First-principles data

| Crystal | Symmetry | System | Functional | Remark | Result | measured |
|---|---|---|---|---|---|---|
| bare NiAl (110) substrate | - | surface Ni atom (bonded to 6 Al and 4 Ni, and to Cl of the adsorbate; 0.2 Å below the adsorbate-free surface's top heavy atom; one of 2 alike) beside reacted SiHCl3 (split into Cl2HSi (on Ni) and Cl (on Al and Ni)), θ = 1.08 nm⁻² | PBEsol ΔSCF on r²SCAN+rVV10 geometries | its lab check passed, but had no case like this; other products may be lower | Ni 2p3/2 binding energy (referenced to the Fermi level, calibrated to one measured line) 852.45 eV; Ni 2p3/2 binding energy shift relative to the substrate peak -0.42 eV | - |
| gaseous H2O | - | 10 Pa partial pressure, N2 buffer gas at 100 Pa | unimolecular rate theory on r²SCAN-D4//PBE0-D3(BJ) | the same calculation in ωB97M-V missed its lab check on main-group rates | log10 of an upper bound on the total one-step unimolecular decomposition rate in s⁻¹ at 100 °C -58.1; log10 of an upper bound on the total one-step unimolecular decomposition rate in s⁻¹ at 200 °C -44.1; log10 of an upper bound on the total one-step unimolecular decomposition rate in s⁻¹ at 300 °C -34.9; log10 of an upper bound on the total one-step unimolecular decomposition rate in s⁻¹ at 400 °C -28.5 | - |
| the second transition state in the aqueous cleavage of the Si-O bond of Si(OSiH3)(OH)2-OSiH3 (a cluster model of SiO2) by water (helped by ethylenediamine) | - | 3 further explicit waters, etchant at 1 mol/L, associative path; at this point: Si-O breaks | ωB97M-V/SMD//B3LYP-D4 | - | Wiberg bond index (WBI) for the Si-O bond to the departing group 0.22; IAO atomic charge at the Si centre 1.87 e; IAO partial charge of the leaving oxygen atom -1.02 e | - |
| periclase (MgO) | - | oxygen divacancy (VO–VO), charge +1, spin 1/2, about D2h symmetry | DD-PBE0 on HSE06 geometries | - | total net spin on magnesium atoms 0.80 electrons; total net spin on oxygen atoms 0.20 electrons | - |
| NiF adsorbate on Ni-terminated δ-Ni2Si(100) (lattice axes b < a < c) | - | - | r²SCAN+rVV10//rev-vdW-DF2 | the same calculation in rev-vdW-DF2 missed its lab check | formation energy relative to Ni(s), HF(g) and H2(g) -0.25 eV | - |
| surface reaction CCN_ads → C2_ads + N_ads on Al3Sc(111), Al/Sc termination | - | - | harmonic transition-state theory on r²SCAN+rVV10//rev-vdW-DF2 | the same calculation in rev-vdW-DF2 missed its lab check on barriers; the surface itself rearranges | log10 of the rate constant of the forward reaction in s⁻¹ at 200 °C 2.9; log10 of the rate constant of the forward reaction in s⁻¹ at 300 °C 4.7; log10 of the rate constant of the forward reaction in s⁻¹ at 400 °C 6.0; base-10 logarithm of the per-site reverse rate constant in s⁻¹ at 300 °C and unit coverages 1.0 | - |
| SiO2 on Si(111) (model 2) | - | model's only O atom bonded to one H and one Si in the amorphous SiO2 in a stack | PBEsol on HSE06 geometries | atoms' shifts narrowly missed their lab check; one small model of the interface | initial-state O 1s chemical shift referenced to the mean peak position inside the amorphous SiO2 layer -0.31 eV | - |
| single Rh atom on freestanding GaSe monolayer with one Se vacancy in the top Se layer | - | at the highest point of the minimum-energy path through the sheet | r²SCAN+rVV10 | - | sheet deformation energy 2.28 eV | - |
| reaction SiCH2CHCH2* → CH2CHCH2* + Si* on Si-terminated PtSi(011) (axes b < a < c) | - | - | rev-vdW-DF2 | this method missed its lab check | reaction barrier measured from the adsorbed reactant 0.70 eV | - |
| MeNH2 adsorbed on α-cristobalite SiO2(101) with 4.9 single silanols per nm² | - | molecular adsorption, coverage 0.61 nm⁻² | RPBE-D3//r²SCAN+rVV10 | the same calculation in r2SCAN+rVV10 missed its lab check | adsorption energy (negative if bound) -0.83 eV | - |
| 4H-SiC (P63mc) doped with 7.6×10²⁰ cm⁻³ Sb (1.56% of the C sublattice) | - | periodic array of neutral dopants, site beside 4 Si (hexagonal), at the undoped r2SCAN lattice, site symmetry 3m | r2SCAN | not checked against measurements; another form is close in energy, and other methods may prefer it | (c − c₀)/c₀ expected on cell optimisation 0.596 %; eigenstrain perpendicular to the c axis 0.575 %; lattice strain Δa/a0 normalised by the number of dopant atoms per unit volume 7.70 Å3; computed Eg(strained) − Eg(unstrained) for the dopant-induced lattice strain alone 0.000 eV | - |
| CH3CH2SH on clean Ru(0001) | - | coverage 0.99 per nm², reacted: split into C2H5S (on Ru) and H (on Ru), 1 S-H bond opened | r²SCAN+rVV10 | this method missed its lab check; other products may be lower | reactive adsorption energy from the gas (negative if exothermic) -3.37 eV | - |
| P42/nmc-phase ZrO2 whose cation sites are 6.25% Nb and whose anion sites are 3.12% N | - | fully relaxed Zr30Nb2O62N2 supercell, one special quasi-random structure | r²SCAN+rVV10 | - | calculated density 6.088 g cm⁻³; effective polar phonon frequency 212 cm⁻¹ | - |
| HCl-adsorbed β-Si3N4(10-10) (3.0 molecules/nm², initially bare) | - | 1.32 nm² supercell | r²SCAN+rVV10 | a rebuilt layer, which a real surface needn't reach | ⟨q_Bader⟩, added H, CN_N = 1 0.44 e; average H–N bond length of added H bonded to 1 N 1.016 angstrom | - |
| gaseous Ru(PF3)2 | - | name: bis(trifluorophosphine)ruthenium | ωB97M-V//ωB97X-D3(BJ) | not checked against measurements | vertical detachment energy (VDE) of the anion 2.67 eV | - |
| SnNi2Zr2 | P42/mnm | - | r2SCAN | - | lattice parameter a 7.066 angstrom; lattice parameter c 6.823 angstrom | a = 7.032, c = 6.801 Å (single crystal, single-crystal X-ray diffraction) |
| the gas-phase dissociative ionization e⁻ + Ga(tBu) → Ga + tBu⁺ + 2 e⁻ | - | - | ωB97M-V//ωB97X-D3(BJ) | not checked against measurements | thermodynamic threshold energy at 0 K 8.74 eV | - |
| bare Ru(0001) against SiOCH (modelled by methylated amorphous SiO2 with 2.8 Si-CH3 and 1.4 OH per nm²) | - | initial uptake of bis(ethylcyclopentadienyl)ruthenium after the inhibitor trimethoxy(propyl)silane (100 Pa; a full layer wherever it stays), precursor pressure at the surface 10 Pa | transition-state theory on optB88-vdW//r²SCAN+rVV10 (no better than guessing on published processes) | r2SCAN+rVV10 missed its lab check on sticking probabilities; first steps on ideal surfaces, not a film's selectivity; one patch of a glass that a learned potential made; the slab may have a lower form; this approach missed its lab check on selectivity; uptake on Ru(0001) is rough; uptake on SiOCH may be too high | log10(R_Ru(0001)/R_SiOCH) for uptake at 250 °C -0.4; log10(R_Ru(0001)/R_SiOCH) for uptake at 350 °C -1.1 | - |
| gaseous W(vinyl)F5⁻ | - | doublet, anion of: pentafluoro(vinyl)tungsten | ωB97X-D3(BJ) | - | zero-point energy EZP 1.410 eV | - |
| H-terminated 4H-SiC(0001) | - | neutral Ga atom on Si's site, cell area 0.98 nm² | r²SCAN+rVV10 | a state is metallic, and so sensitive to the k-mesh | mean length of the Ga atom's bonds to the host (in the third atomic layer) 2.01 Å; mean length of the Ga atom's bonds to the host (in the fifth atomic layer) 2.00 Å | - |
| vacuum-separated HfO2 (001) slab containing 6 cation planes and constructed from the nonpolar orthorhombic structure (space group Pbcn) | - | Miller indices referred to a 4.9 × 5.7 × 5.2 Å cell, 1 H2O adsorbed per 28 Å² surface cell on each side | r²SCAN+rVV10 | not checked against measurements | ⟨M–OH⟩ bond length for surface OH shared by 2 metal centers 2.11 angstrom; average q_Bader of surface OH bound to 2 cations -0.68 e | - |
| bare tungsten(110) | - | reaction [C8H20NSi]* + Hf(NMe2)4 → NMe2* + [C8H20NSi]Hf(NMe2)3* (Hf(NMe2)4 = tetrakis(dimethylamido)hafnium) at a full inhibitor layer of butyl(dimethylamino)dimethylsilane (bound by SiMe2(nBu)(NMe2) → SiC8H20N* + ½ H2; 2.0 per nm²), surface cell area 1.48 nm² | optB88-vdW//r²SCAN+rVV10 | not checked against measurements; from a constrained structure, not a true saddle | apparent activation energy relative to the separated reactants 1.98 eV; activation barrier from the adsorbed state 3.18 eV | - |
| the reaction TiI* → Ti* + I* on Si-terminated TiSi(210) (axes b < c < a) | - | - | harmonic transition-state theory on r²SCAN+rVV10//rev-vdW-DF2 | the same calculation in rev-vdW-DF2 missed its lab check on barriers | log10 of the rate constant of the forward reaction in s⁻¹ at 200 °C 0.7; log10 of the rate constant of the forward reaction in s⁻¹ at 300 °C 2.8; log10 of the rate constant of the forward reaction in s⁻¹ at 400 °C 4.2; base-10 logarithm of the per-site reverse rate constant in s⁻¹ at 300 °C and unit coverages 12.9 | - |
| one Ni atom on free-standing monolayer 1T-PtSe2 with one Pt vacancy | - | where it lands from above | r²SCAN+rVV10 | - | atoms-in-molecules (AIM) charge on Ni 0.35 e; Hirshfeld atomic spin moment, Ni 0.00 Bohr magnetons; total spin moment of the cell 0 Bohr magnetons; shortest Ni-Se distance 2.11 angstrom; shortest Ni-Pt distance 2.55 angstrom | - |
| intermediate in the gas-phase ligand metathesis BCl3 + BH3 → BHCl2 + BH2Cl | - | spin multiplicity 1, containing both the breaking and the forming bonds | PBE0-D3(BJ)//ωB97X-D3(BJ) | not checked against measurements | ΔH_298 with respect to the isolated reactants -57.8 kJ/mol | - |
| Ta(CH3)Cl2* dissociation to TaCl2* + CH3* on TaSi2(10-12)-Si | - | - | optB88-vdW//rev-vdW-DF2 | this method puts whole depositions too far uphill; the surface itself rearranges | reaction energy at infinite separation of the adsorbed species -0.31 eV | - |
| amorphous form of InGaZnO4 | - | 12 O atoms (those within 4 Å of the defect) at interstitial H (charge -1; as H on metal; nearest metals In at 1.8 Å, In at 2.0 Å, Ga at 3.0 Å, Ga at 3.0 Å and In at 3.1 Å) | r2SCAN | not checked against measurements; a learned potential made the glass; usually not the lowest form at this charge; includes a lasting rearrangement of the glass; without the cell's charged background, about 0.2 eV higher per unit of positive charge | initial-state contribution to the mean oxygen 1s binding-energy shift from the same atoms in the absence of the defect -0.09 eV | - |
| SiHI3 on Si-terminated C54-TiSi2(111) | - | - | RPBE//rev-vdW-DF2 | the same calculation in rev-vdW-DF2 missed its lab check; some starts fell apart, so it may be short-lived | adsorption energy E_ads (negative = bound) 0.43 eV; formation energy (gas-phase references: HI, SiH4, H2) -1.38 eV | - |
| amorphous HfO2 on monolayer WSe2 | - | Hf atom (bonded to 7 O at 1.98 to 2.34 Å; 2.0 Å from the defect's centre; 2.9 Å into the amorphous HfO2 from the interface) at an O dangling bond (backed by two Hf) (charge -1; 1.6 Å into the amorphous HfO2 from the interface) in a stack | HSE06 on HSE06+D3(BJ) geometries | one small model of the interface | ground-state intrinsic atomic orbital (IAO) charge on the hafnium atom 1.58 e | - |
| the reaction CH2CHO* → CH2CO* + H* on Ir(111) | - | - | optB88-vdW//rev-vdW-DF2 | not checked against measurements | reaction energy at infinite separation of the adsorbed species -0.32 eV | - |
| amorphous In-Ga-Zn oxide (In:Ga:Zn = 4:1:1) | - | In atom (neighbours O at 2.12, 2.15, 2.17, 2.26 and 2.30 Å; nearest metal Ga at 3.23 Å; 1.9 Å from the defect) at an O vacancy holding one H (charge 0; as H on metal; the missing O was bonded to 3 In and 1 Zn; nearest metals In at 1.9 Å, Ga at 1.9 Å, In at 2.5 Å, In at 3.0 Å and Zn at 3.0 Å) | HSE06 on r²SCAN geometries | not checked against measurements; a learned potential made the glass; the structure isn't a minimum in HSE06; it may ionize in a larger cell; this method's Ga and In couplings were 30 to 70% too small in two measured radicals; the isotropic part lacks core polarization; this form is never the stable one in HSE06 | isotropic ¹¹⁵In HFCC 1320 MHz; principal value of A(¹¹⁵In) with the smallest magnitude 1265 MHz; ¹¹⁵In hyperfine coupling tensor principal component (intermediate in magnitude) 1270 MHz; largest-magnitude eigenvalue of the In-115 hyperfine matrix 1426 MHz | - |
| an O vacancy holding two H in amorphous In-Ga-Zn oxide (In:Ga:Zn = 2:1:2) | - | - | HSE06 | a learned potential made the glass; not checked against measurements; a larger cell would probably lower r2SCAN's barrier at some sites | site-to-site variation (1σ) in the lowest single-hop activation barrier for 2 metal–H → metal–H + hydroxyl with net charge 0 0.35 eV; site-to-site SD of min. single-hop barrier (2 metal-bound H → H2, charge 0) 0.40 eV | - |